DFT results

compound, symmetry, case, functional, remark, result, measured
rock-salt NiO, -, -, DFT (PBEsol), not the ground state, lattice constant a 4.111 Å; density 7.140 g/cm³; mean distance to the nearest neighbour 2.056 Å; mean distance from Ni to its 6 nearest neighbours 2.056 Å, "a = 4.176 Å (rock salt, XRD), density = 6.7 g/cm³ (approximate)"
orthorhombic TiTaAl6, "Cmmm, No. 65", "vanadium replacing tantalum, 1 in 4", DFT (r2SCAN), -, lattice constant a 5.392 Å; lattice constant b 8.518 Å; lattice constant c 5.392 Å; mean distance from the doped site to its 12 nearest neighbours 2.777 Å; change in volume per atom -0.991 %, -
monoclinic NaLiTaNbO6, "C2, No. 5", -, DFT (PBEsol), -, lattice constant a 5.122 Å; lattice constant b 9.658 Å; lattice constant c 5.286 Å, -
O3-NaCoO2, -, -, DFT (PBEsol), -, lattice constant a 2.890 Å; lattice constant c 15.38 Å, "a = 2.88, c = 15.58 Å (rhombohedral, ABCABC oxygen packing, powder)"
tetragonal Na2Zn2O3, "P4_32_12, No. 96", -, DFT (r2SCAN), -, lattice constant a 6.162 Å; lattice constant c 9.359 Å, -
ZrTi4N5, Immm, "O substituting for N (site 1 of 3), 20% O", DFT (r2SCAN), -, lattice constant a 3.043 Å; lattice constant b 4.344 Å; lattice constant c 15.30 Å; mean distance from the doped site to its 6 nearest neighbours 2.208 Å; change in volume per atom 0.201 %, -
CdZn5S3Se3, P3m1, "Sb substituting for S (site 2 of 3), 1 in 9", DFT (r2SCAN), -, lattice constant a 3.981 Å; lattice constant c 19.67 Å; mean distance from the doped site to its 4 nearest neighbours 2.571 Å; change in volume per atom 2.091 %, -
tetragonal SrAl4, "I4/mmm, No. 139", -, DFT (PBEsol), -, lattice constant a 4.417 Å; lattice constant c 11.20 Å, "a = 4.46 Å (BaAl4 type (D1_3), X-ray diffraction)"
CuAlGeSe4, I-4, "Zn substituting for Al, 1 in 5", DFT (PBEsol), -, lattice constant a 5.435 Å; lattice constant c 10.71 Å; mean distance from the doped site to its 4 nearest neighbours 2.441 Å; change in volume per atom -0.535 %, -
rhombohedral Sn5Ge2Si3, "R3m, No. 160", "thallium replacing tin (site 2 of 5), 20% Tl", DFT (PBEsol), -, lattice constant a 3.879 Å; lattice constant c 61.55 Å; mean distance from the doped site to its 4 nearest neighbours 3.008 Å; change in volume per atom -2.629 %, -
rhombohedral Pb4S3Se, "R-3m, No. 166", -, DFT (PBEsol), -, lattice constant a 4.205 Å; lattice constant c 41.19 Å, -
tetragonal InSb, "P4/nmm, No. 129", -, PBE+D3(BJ), -, lattice constant a 4.839 Å; lattice constant c 4.711 Å; density 7.122 g/cm³; mean distance to the nearest neighbour 3.024 Å; mean spacing of the layers 4.711 Å, InSb (F-43m): density = 5.77 g/cm³ (300 K)
rhombohedral GaF3, -, "cadmium replacing gallium, 1 in 8", DFT (r2SCAN), -, lattice constant a 4.961 Å; lattice constant c 13.36 Å; mean distance from the doped site to its 6 nearest neighbours 2.110 Å; change in volume per atom 2.936 %, -
monoclinic Pb2SSe, "C2/m, No. 12", -, DFT (LDA), -, lattice constant a 13.93 Å; lattice constant b 4.199 Å; lattice constant c 7.269 Å; density 8.334 g/cm³; mean distance to the nearest neighbour 2.949 Å; β of the conventional cell 99.98 °, -
trigonal MgZn2O3, "P3m1, No. 156", -, DFT (PBE), -, lattice constant a 3.289 Å; lattice constant c 15.72 Å, -
orthorhombic SnSi3Ge4, "Amm2, No. 38", "arsenic replacing germanium (next to 4 Si), 1 in 16", DFT (PBEsol), -, lattice constant a 4.028 Å; lattice constant b 8.095 Å; lattice constant c 11.38 Å; mean distance from the doped site to its 4 nearest neighbours 2.517 Å; change in volume per atom 0.640 %, -
rhombohedral Lu2IrAgBi2, "R3m, No. 160", "cobalt replacing iridium, 1 in 4", DFT (PBE), -, lattice constant a 4.736 Å; lattice constant c 23.16 Å; mean distance from the doped site to its 8 nearest neighbours 2.800 Å; change in volume per atom -1.326 %, -
monoclinic LaYO3, "P2/m, No. 10", -, DFT (r2SCAN), -, lattice constant a 6.002 Å; lattice constant b 3.815 Å; lattice constant c 6.566 Å, -
orthorhombic WMo, "Cmmm, No. 65", -, DFT (PBE), -, lattice constant a 3.170 Å; lattice constant b 4.489 Å; lattice constant c 13.45 Å; density 14.57 g/cm³; mean distance to the nearest neighbour 2.739 Å; shortest distance between two atoms 2.733 Å, -
HfTi3O8, P2/m, -, DFT (PBE), -, lattice constant a 4.684 Å; lattice constant b 3.044 Å; lattice constant c 9.376 Å; β of the conventional cell 90.15 °, -
rhombohedral CdZnSe2, "R3m, No. 160", "indium replacing zinc, 1 in 7", DFT (PBE), -, lattice constant a 4.257 Å; lattice constant c 20.84 Å; mean distance from the doped site to its 4 nearest neighbours 2.745 Å; change in volume per atom 3.027 %, -
HfZr3O8, Pmm2, "F substituting for O (site 6 of 6), 12.5% F", DFT (PBE), -, lattice constant a 3.594 Å; lattice constant b 7.285 Å; lattice constant c 5.213 Å; mean distance from the doped site to its 2 nearest neighbours 2.142 Å; change in volume per atom -0.357 %, -
cubic Fe7Co, "Im-3m, No. 229", -, DFT (PBE), -, lattice constant a 5.683 Å; density 8.140 g/cm³; mean distance to the nearest neighbour 2.461 Å; mean distance from Co to its 8 nearest neighbours 2.461 Å, -
TaMoS4, P-6m2, "Cr substituting for Mo, under +1% of biaxial strain in the (0001) plane, 1 in 4", PBE+D3(BJ), doubtful, lattice constant a 3.260 Å; lattice constant c 11.94 Å; mean distance from the doped site to its 6 nearest neighbours 2.351 Å; change in volume per atom -0.378 %, -